Simulation summary

Calculations on AlScO3 (space group P3m1) with PBE+D3(BJ) yield a unit-cell parameter a of 3.131 Å, a lattice parameter c of 6.564 Å, a density of 3.574 g cm⁻³, a mean distance to the closest neighbouring atom of 1.881 Å and a mean interlayer spacing ⟨d⟩ of 6.564 Å. Experiment gives AlScO3 (perovskite, Pnma) a density of 4.28 g/cm³.

Calculations on N incorporated on the C sublattice (N(C)) (site 4 of 4) in TiSi3C4 (space group P3m1) (1-in-16 replacement) with LDA (remark: doubtful) yield a total spin magnetic moment of the cell of 0.248 μB and a maximum local spin moment of 0.046 μB.

Calculations on theta-TaN with HSE06 yield a theoretical energy band gap of 0.00 eV. Experiment gives TaN (ε, hexagonal B35) a band gap of 0 eV (a metal, no gap).

With r2SCAN, we obtain for a (0001) slab of Hg3Li (space group P63/mmc) (d_slab = 4.8 Å) an electron work function of 3.70 eV.

With PBEsol, we obtain for a (010) slab of VMo3 (space group Cmmm) (d_slab = 8.8 Å) a surface energy σ of 3.05 J/m^2.

Calculations on Ga2S3 (space group R-3c) with PET-MAD-S 1.6+D3(BJ) (machine-learned potential) yield a cell volume per atom of 17.9 A^3/atom. When Ga2S3 (Cc) is measured, the volume is 21.34 Å³/atom (294 K, diffraction).

With PBEsol, we obtain for NaCl-type CsH a theoretical widest DOS gap near the Fermi level E_F of 2.048 eV and a theoretical HOMO-LUMO gap of 2.048 eV. Experimentally, CsH (Fm-3m) has a band gap of 4.4 eV (at zero pressure).

With LDA, we obtain for a sheet of In5GaTe3Se3 (remark: doubtful: it includes the strain energy of another functional's geometry) a ΔH_f of -0.32 eV/atom.

With PBEsol, we obtain for neutral interstitial Mg (Mg(i)) in hexagonal close-packed Mg (relative to the pure elements, supercell of 36 atoms) (remark: doubtful) an E_f of 2.33 eV.

With SevenNet-l3i5 (machine-learned potential), we obtain for a (100) slab of NbTiO4 (space group Cmmm) (d_slab = 6.6 Å) a surface energy σ of 0.56 J/m^2.

Calculations on a 2D form of InTe (space group P63/mmc) (2-layer-thick film) with HSE06@PBE yield an E_vac − E_VBM of 5.32 eV.

Calculations on the (11-20) surface of wurtzite CdTe (space group P63mc) (6.9 Å film) with optB88-vdW yield an E_vac − E_VBM of 5.62 eV. In experiments on CdTe (F-43m), the ionisation energy is 5.8 eV.